Computed values

[PBEsol] SrNiCu2 (R3m), neutral Cu vacancy (site 1 of 2), 32-atom cell, from the pure elements: formation energy = 1.48 eV
[LDA] C15 TiCr2: density of states within about 0.4 eV of the Fermi level = 0.678 states/eV per atom
[mBEEF] Ga6Al2P3As5 (Pm), neutral Al-on-P antisite defect (AlP) (site 1 of 3), 32-atom host supercell (remark: doubtful: the moment doesn't fit the electron count, so bands are partly filled on this k-mesh): net spin moment of the cell = 0.593 μB, largest spin moment on one atom = 0.062 μB
[HSE06] BaCa2MgSe4 (Cmcm), Te substituting for Se (next to 4 Ca), 1 in 16: substitution energy = 0.62 eV
[r²SCAN+SOC] SrPt2InSb (P2_1/m), (010) surface plane, slab thickness = 4.5 Å: surface energy = 0.74 J/m2
[HSE06] NiBi4 (P4/nbm), (101) surface plane, slab thickness = 9.0 Å: work function = 4.03 eV
[HSE06] YCo4Sn2Ge4 (I-42m): density of states within about 0.4 eV of the Fermi level = 0.291 states/eV per atom
[r²SCAN+SOC] Hf5C4N (I4/m), (001) surface plane, slab thickness = 4.6 Å: work function = 2.70 eV
[PET-OMat-S (machine-learned potential)] U2Ni12P7 (P-6), neutral P vacancy (7-fold site), 42-atom cell, from the pure elements: formation energy = 2.90 eV
[optB88-vdW] InAlGaAs2Sb (P1) (remark: doubtful: it includes the strain energy of another functional's geometry): formation energy = -0.28 eV/atom
[r²SCAN] MgZrSb (P4/nmm): lattice constant a = 4.339 Å, lattice constant c = 7.416 Å, density = 5.644 g/cm³, mean distance to the nearest neighbour = 2.935 Å, shortest distance between two atoms = 2.881 Å
[PBEsol] CdHg2Se3 (Cmc2_1): formation energy = -0.31 eV/atom
[LDA] Pd7CuP2 (I4/mmm), (100) surface plane, slab thickness = 3.9 Å (remark: doubtful: it includes the strain energy of another functional's geometry): surface energy = 1.70 J/m2
[HSE06] Cd3Zn2SeTe4 (Imm2): theoretical band gap = 1.54 eV
[r²SCAN] Ca6ZnGa (I4/mmm), (100) surface plane, slab thickness = 13.1 Å: density of states within about 0.2 eV of the Fermi level = 0.843 states/eV per atom
[PBEsol+DMFT] rocksaline MgMoN2, Hf substitutional on Mo (HfMo), 1 out of 8: largest lasting moment of a d shell in the paramagnet = 0.105 μB, largest instantaneous moment of a d shell = 1.672 μB
[MACE-MPA-0 (machine-learned potential)] Hf3Zr3Zn2O2 (Cm): volume = 16.7 Å³/atom
[r²SCAN] CaMgF4 (C2/c), (010) surface plane, slab thickness = 10.8 Å: electron affinity = 2.05 eV
[HSE12s] Sr4Zn (I4/mmm), neutral interstitial Zn (Zn_i), 25-atom host supercell: density of states within about 0.4 eV of the Fermi level = 0.937 states/eV per atom
[PBEsol] CoPtNi2 (I4/mmm), (100) surface, 5.4 Å film: work function = 5.07 eV
[HSE06] Zn2Al7 (P-31m), Ni substitutional on Zn (NiZn), 1 out of 6: substitution energy = -0.91 eV
[PBEsol] TiNiSi2, (100) slab, ≈11-Å-thick layer with the outermost Ti substituted by Ta, indices in the ordered crystal's lattice basis: work function = 4.67 eV
[r²SCAN] Pb3CdSn3Te7 (P1), neutral Te vacancy defect (VTe) (site 7 of 7), 28-atom host supercell: mean outward shift of the defect site's first shell of neighbours = -0.154 Å, largest shift of a host atom = 0.540 Å
[PBEsol] TaSn2 (P6_222): volume = 20.2 Å³/atom [expt.: TaSn2 (Fddd): volume 22.04 Å³/atom (diffraction)]